DFT results

1. Bi5O7I in C2/m, no. 12: r2SCAN + spin-orbit coupling band gap Eg including spin-orbit coupling (r2SCAN) 2.69 eV [experimental value: Bi5O7I (orthorhombic, Ibca): band gap = 2.59 eV (powder, UV-Vis diffuse reflectance)]